DFT results

Within MVS, TaW3Se5Te3 (P3m1) is found to have an electronic density of states near the Fermi level (within about 0.4 eV) of 0.208 states/eV per atom.
YLi3As2(10-10) surface (P-3m1, no. 164) (film 10.9 angstroms in thickness) was studied in DFT-LDA (remark: doubtful: it includes the strain energy of another functional's geometry), where its surface energy equals 1.3 J m-2.
Within DFT (PBEsol), AlInSc2N4(110) surface (P4mm, no. 99) (film 8.9 angstroms in thickness) is found to have an ionisation energy of 4.0 eV.
TiCrN (P4/nmm) was studied in DFT (PBEsol), where its volume per atom equals 10 A^3/atom.
In2Pt4LaCa(11-20) surface (P-6m2, no. 187) (film 4.6 angstroms in thickness) was studied in HSE06 hybrid DFT, where its workfunction equals 3.5 eV.
HfSr2S4 (Pbam, no. 55) was studied in HSE12s+SOC, where its electron effective mass equals 0.56 m₀.
Within r2SCAN meta-GGA, C15 Rh2Ca is found to have an electronic density of states near the Fermi level (within about 0.4 eV) of 0.985 states/eV per atom.
Within PET-OMat-S (machine-learned potential), Fe-site Mo (MoFe) in Pt2FeTa (P4/mmm, no. 123) (1/8 substitution) is found to have a substitution energy E_sub of 0.2 eV.
Within r2SCAN meta-GGA, Al4GaP4As(100) surface (Imm2, no. 44) (film 3.9 angstroms in thickness) is found to have an ionisation energy of 6.1 eV.
Within HSE06 hybrid DFT, Al-site As (AsAl) in Al2Ru (I4/mmm, no. 139) (1/18 substitution) (remark: doubtful: a hybrid seldom loses a moment, so this one has probably kept a false state from its start) is found to have a computed largest Eg near the Fermi energy of 0.404 eV, a computed E_LUMO − E_HOMO of 0.000 eV, a total spin moment per cell of 0.000 μ_B and a maximum spin magnetic moment on a single atom of 0.000 μ_B. Measurements on undoped Al2Ru (Fddd) find a band gap of 0.3 eV (polycrystal, 95% dense, Arrhenius fit of resistivity above 500 K).
A two-dimensional crystal of MnGeCl4 (C2/m, no. 12) (layer count 1) was studied in DFT-LDA, where its maximum spin magnetic moment on a single atom equals 4.311 μ_B.
Within PET-OMat-S (machine-learned potential), PdCoTiZr(110) surface (P4mm, no. 99) (film 8.3 angstroms in thickness) is found to have a surface energy of 1.4 J m-2.
A (110) thin film of CuPt2Co (around 8 angstroms thick, outermost cobalt swapped out for iridium) was studied in DFT (PBEsol), where its electronic density of states near the Fermi level (within about 0.2 eV) equals 1.103 states/eV per atom, its electron spin polarization in an energy window around EF equals -29.97 % and its maximum spin magnetic moment on a single atom equals 2.038 μ_B.
Within HSE06 hybrid DFT, Pt substituting for Ag (next to 8 Ag, 2 Al and 2 In) in Ag6InAl (P4/mmm) (1 in 24) is found to have an electronic density of states near the Fermi level (within about 0.4 eV) of 0.279 states/eV per atom.
InAg8(100) surface (I4/mmm, no. 139) (film 17.3 angstroms in thickness) was studied in vdW-DF2, where its workfunction equals 4.2 eV.
AlAg4La5(110) surface (P4/mmm, no. 123) (film 10.6 angstroms in thickness) was studied in r2SCAN meta-GGA, where its workfunction equals 2.8 eV.